When MAB phase manganese aluminum boride is calculated with r2SCAN, the V/N is 10 Å³ per atom. As measured, it has a volume of 9.35 Å³/atom (diffraction).
We ran r2SCAN on MgIn₂ (space group No. 63) and found that its V/N is 24 Å³ per atom.
When Eu₂(C₄O₄)₂(C₂O₄)·4H₂O (space group No. 14) is calculated with r2SCAN+rVV10, the V/N is 11 Å³ per atom.
When BaMgAl (space group Pnma) is calculated with r2SCAN, the V/N is 31 Å³ per atom.
We ran r2SCAN on Sr15Pd5O24 (space group R32) and found that its V/N is 15 Å³ per atom.
We ran r2SCAN+rVV10 on Rb2CaBrCl3 (space group Immm) and found that its V/N is 35 Å³ per atom.
When RbAgMnSe₂ (space group No. 67) is calculated with r2SCAN+rVV10, the V/N is 27 Å³ per atom.
We ran r2SCAN on K2ScUS4 (space group P2/m) and found that its V/N is 25 Å³ per atom.
We ran r2SCAN on Bi₂MgHfO₆ (space group No. 146) and found that its V/N is 14 Å³ per atom.
When Hf3MoZn2 (space group Cmmm) is calculated with r2SCAN, the V/N is 18 Å³ per atom.
When Ta2RuPt6 (space group C2/m) is calculated with r2SCAN, the V/N is 15 Å³ per atom.
When CuCrRuO₆ (space group No. 163) is calculated with r2SCAN, the V/N is 10 Å³ per atom.